DFT results

CeV$_4$O$_{12}$ (P4/nbm, tetragonal) was studied in DFT (r2SCAN), where its volume equals 16.0 Å³/atom.
Tl$_2$AgBrCl$_2$ (Pnma, orthorhombic) was studied in DFT (r2SCAN), where its volume equals 30.3 Å³/atom.
stannous tungstate (P2/c, monoclinic) was studied in r2SCAN+U, where its volume equals 15.7 Å³/atom. Measurements on SnWO4 (Pnna) find a volume of 13.65 Å³/atom (diffraction).
Cu$_2$Ga$_4$Bi (I4/mmm, tetragonal) was studied in DFT (PBEsol), where its volume equals 17.5 Å³/atom.
Within hybrid DFT (HSE06), Ca$_2$SnTeO$_7$ (Imma, orthorhombic) is found to have a volume of 12.8 Å³/atom.
KSb$_2$Se$_4$ (P-1, triclinic) was studied in r2SCAN+rVV10, where its volume equals 29.1 Å³/atom.
Bi$_2$OSe$_2$ (P4/nmm, tetragonal) was studied in optB86b-vdW, where its volume equals 24.2 Å³/atom.
Within optB86b-vdW, dibarium nitride (R-3m, rhombohedral) is found to have a volume of 33.7 Å³/atom. As measured, it has a volume of 35.03 Å³/atom (293 K, diffraction).
Within DFT (r2SCAN), InMoS$_2$ (R3m, rhombohedral) is found to have a volume of 20.4 Å³/atom.
Within DFT (r2SCAN), ScHf4NbTc2O (P4/mmm) is found to have a volume of 17.3 Å³/atom.
Within DFT (r2SCAN), Pt$_2$HgCd (I4/mmm, tetragonal) is found to have a volume of 17.3 Å³/atom.
TlBi (Pm-3m, cubic) was studied in r2SCAN+rVV10, where its volume equals 30.0 Å³/atom.
Within DFT (r2SCAN), SrRu$_2$Rh$_2$B$_4$ (P-4, tetragonal) is found to have a volume of 12.7 Å³/atom.
Within DFT (r2SCAN), Rb$_2$Si$_4$O$_9$ (P-1, triclinic) is found to have a volume of 18.8 Å³/atom.
Within DFT (r2SCAN), Sr2GaNbO6 (I4/m) is found to have a volume of 12.3 Å³/atom.
AgTe$_2$ (P-3m1, trigonal) was studied in rev-vdW-DF2, where its volume equals 26.6 Å³/atom.
Within DFT (r2SCAN), Ca$_2$Nb$_2$O$_6$F (I4$_1$22, tetragonal) is found to have a volume of 12.8 Å³/atom. As measured, Ca2Nb2O6F (Fd-3m) has a volume of 12.95 Å³/atom (diffraction).
Within r2SCAN+D4, Ac$_2$HPO$_2$ (Pbcm, orthorhombic) is found to have a volume of 19.2 Å³/atom.
Cs$_4$B$_6$Sb$_{11}$ (C2/m, monoclinic) was studied in hybrid DFT (HSE06), where its volume equals 35.8 Å³/atom.
W$_4$B$_4$Se$_{11}$S (P-3m1, trigonal) was studied in r2SCAN+rVV10, where its volume equals 18.6 Å³/atom.
Ca2CrRe2O12 (Pba2) was studied in DFT (r2SCAN), where its volume equals 16.7 Å³/atom.
Within DFT (r2SCAN), Sr$_8$Zr$_2$Ta$_{19}$Fe$_{14}$Co$_2$Ir$_5$Ge$_5$Sb$_{16}$S$_8$ (Imm2, orthorhombic) is found to have a volume of 19.5 Å³/atom.
Gd$_2$Au$_4$O$_9$ (P4$_2$/mnm, tetragonal) was studied in DFT (r2SCAN), where its volume equals 14.2 Å³/atom.
TiP-type molybdenum monocarbide was studied in r2SCAN+rVV10, where its volume equals 10.4 Å³/atom.
Within DFT (r2SCAN), LiCuMn$_5$Te$_8$ (P3m1, trigonal) is found to have a volume of 25.9 Å³/atom.
Within r2SCANh, Mn$_2$ZnAl$_6$Sb$_6$Te$_3$ (R3, rhombohedral) is found to have a volume of 29.7 Å³/atom.
CdZn$_3$(CN$_2$)$_4$ (C2, monoclinic) was studied in r2SCAN+rVV10, where its volume equals 12.2 Å³/atom.
lithium metavanadate (R3c, rhombohedral) was studied in DFT (r2SCAN), where its volume equals 9.4 Å³/atom.
Within DFT (r2SCAN), WFe$_2$B$_3$ (Cmcm, orthorhombic) is found to have a volume of 9.0 Å³/atom.
TiSnF$_6$ (P1, triclinic) was studied in DFT (r2SCAN), where its volume equals 14.7 Å³/atom.
Within r2SCAN+rVV10, LiInSb2 (Pca21) is found to have a volume of 28.4 Å³/atom.
HfRu2Ir2Ga3 (P-4m2) was studied in r2SCAN+rVV10, where its volume equals 14.3 Å³/atom.